Calculated properties

LDA gives PtInTl (F-43m) (on the lattice of PtInAl) (remark: without LO-TO splitting) a maximum zone-center phonon frequency (no LO-TO splitting) of 189 cm⁻¹.
SevenNet-l3i5 (machine-learned potential) gives Au2AsPO8 (C2) (remark: without LO-TO splitting) a maximum zone-center phonon frequency (no LO-TO splitting) of 952 cm⁻¹.
MEAM (force field) predicts that gamma-titanium monoaluminide (P4/mmm) (-2.4% biaxial strain in the (100) plane) (remark: without LO-TO splitting) has a maximum zone-center phonon frequency (no LO-TO splitting) of 405 cm⁻¹.
PBE+D3(BJ) gives matlockite-type bismuthyl chloride (remark: without LO-TO splitting) a maximum zone-center phonon frequency (no LO-TO splitting) of 466 cm⁻¹.
PET-MAD-S 1.6 (machine-learned potential) predicts that InGaO3 (R3c) (remark: without LO-TO splitting) has a maximum zone-center phonon frequency (no LO-TO splitting) of 657 cm⁻¹.
GGA-PBEsol predicts that CsRbCl2 (P-3m1) (+1% biaxial strain in the (0001) plane) (remark: without LO-TO splitting) has a maximum zone-center phonon frequency (no LO-TO splitting) of 141 cm⁻¹.
GFN1-xTB (tight binding) predicts that delta-titanium(III) nitride (-0.5% uniaxial strain along [110]) (remark: without LO-TO splitting) has a maximum zone-center phonon frequency (no LO-TO splitting) of 293 cm⁻¹.
GGA-PBEsol gives Ca6TiO8 (Fm-3m) (remark: without LO-TO splitting) a maximum zone-center phonon frequency (no LO-TO splitting) of 575 cm⁻¹.
GGA-PBE gives ZnO (P42/mnm) (+2% uniaxial strain along [001]) (remark: without LO-TO splitting) a maximum zone-center phonon frequency (no LO-TO splitting) of 541 cm⁻¹. Experiment gives unstrained ZnO (P63mc) a highest zone-centre phonon of 551.7 cm⁻¹ (single crystal, 10 K, inelastic neutron scattering).
GGA-PBE predicts that Cu3Ga2AlO6 (C2/m) (remark: without LO-TO splitting) has a maximum zone-center phonon frequency (no LO-TO splitting) of 694 cm⁻¹.
GGA-PBE predicts that KAg2NbS4 (I-42m) (remark: without LO-TO splitting) has a maximum zone-center phonon frequency (no LO-TO splitting) of 401 cm⁻¹.
GGA-PBEsol predicts that YAl3N4 (Cm) (remark: without LO-TO splitting) has a maximum zone-center phonon frequency (no LO-TO splitting) of 731 cm⁻¹.
PET-OMat-S (machine-learned potential) gives TiMoRuCo (Pmmm) (remark: without LO-TO splitting) a maximum zone-center phonon frequency (no LO-TO splitting) of 286 cm⁻¹.
GGA-PBEsol predicts that GeHfO4 (P-6m2) (remark: without LO-TO splitting) has a maximum zone-center phonon frequency (no LO-TO splitting) of 1033 cm⁻¹.
LDA gives an atomically thin sheet of SnSeTe (+2.4% biaxial strain in its plane) (remark: without LO-TO splitting) a maximum zone-center phonon frequency (no LO-TO splitting) of 213 cm⁻¹.
GGA-PBEsol predicts that ordered Ga0.75Al0.25As (P3m1) (remark: without LO-TO splitting) has a maximum zone-center phonon frequency (no LO-TO splitting) of 364 cm⁻¹.
PET-MAD-S 1.6 (machine-learned potential) predicts that V2Zr2C3N (R-3m) (remark: without LO-TO splitting) has a maximum zone-center phonon frequency (no LO-TO splitting) of 707 cm⁻¹.
GGA-PBE predicts that CaPbTi2O6 (P4mm) (at 5 GPa) (remark: without LO-TO splitting) has a maximum zone-center phonon frequency (no LO-TO splitting) of 823 cm⁻¹.
SevenNet-0 (machine-learned potential) predicts that ordered Ta0.5Nb0.5W (F-43m) (remark: without LO-TO splitting) has a maximum zone-center phonon frequency (no LO-TO splitting) of 162 cm⁻¹.
LDA predicts that TiMoSi2 (Pmmm) (remark: without LO-TO splitting) has a maximum zone-center phonon frequency (no LO-TO splitting) of 436 cm⁻¹.
GGA-PBEsol predicts that Co2ZrSi2 (I4/mmm) (-2.25% uniaxial strain along [110]) (remark: without LO-TO splitting) has a maximum zone-center phonon frequency (no LO-TO splitting) of 515 cm⁻¹.
CHGNet 0.3.0 (machine-learned potential) predicts that wurtzite cuprous hydride (-1% biaxial strain in the (10-10) plane) (remark: without LO-TO splitting) has a maximum zone-center phonon frequency (no LO-TO splitting) of 1106 cm⁻¹.
MACE-MPA-0 (machine-learned potential) gives Sb2S2Te (I4_1md) (remark: doubtful: it relaxed to a cell whose proportions differ from the given one's by over 8%; without LO-TO splitting) a maximum zone-center phonon frequency (no LO-TO splitting) of 327 cm⁻¹.
PET-OMat-S (machine-learned potential) predicts that an atomically thin sheet of Ti2N2FBr (remark: without LO-TO splitting) has a maximum zone-center phonon frequency (no LO-TO splitting) of 619 cm⁻¹.
r²SCAN gives Y2ScAlO6 (P-6m2) (+1% biaxial strain in the (0001) plane, other dimensions held) (remark: without LO-TO splitting) a maximum zone-center phonon frequency (no LO-TO splitting) of 841 cm⁻¹.
GGA-PBEsol predicts that lanthanum hexaboride (LaB6) (Pm-3m) (remark: without LO-TO splitting) has a maximum zone-center phonon frequency (no LO-TO splitting) of 1286 cm⁻¹. Measurements on it find a highest zone-centre phonon of 1258 cm⁻¹ (A1g, highest Raman-active mode, Raman scattering).
r²SCAN predicts that tungsten(VI) sulfide (WS3) (Pm-3m) (+4.5% biaxial strain in the (001) plane, other dimensions held) (remark: without LO-TO splitting) has a maximum zone-center phonon frequency (no LO-TO splitting) of 317 cm⁻¹.
PET-OMat-S (machine-learned potential) predicts that Ag2InGe (Fm-3m) (remark: without LO-TO splitting) has a maximum zone-center phonon frequency (no LO-TO splitting) of 104 cm⁻¹.
rigid-ion Morse (force field) predicts that ordered BaZr0.5Ti0.5O3 (Fm-3m) (+1.5% uniaxial strain along [110]) (remark: without LO-TO splitting) has a maximum zone-center phonon frequency (no LO-TO splitting) of 847 cm⁻¹.
LDA predicts that GaInAsSb (R3m) (+1.5% uniaxial strain along [0001]) (remark: without LO-TO splitting) has a maximum zone-center phonon frequency (no LO-TO splitting) of 240 cm⁻¹.
PET-OMAD-S+D3(BJ) (machine-learned potential) gives Cs2PbSnI6 (Pmc2_1) (remark: without LO-TO splitting) a maximum zone-center phonon frequency (no LO-TO splitting) of 135 cm⁻¹.
GGA-PBE gives dicalcium stannate (Ca2SnO4) (Pbam) (-0.5% uniaxial strain along [001]) (remark: without LO-TO splitting) a maximum zone-center phonon frequency (no LO-TO splitting) of 582 cm⁻¹.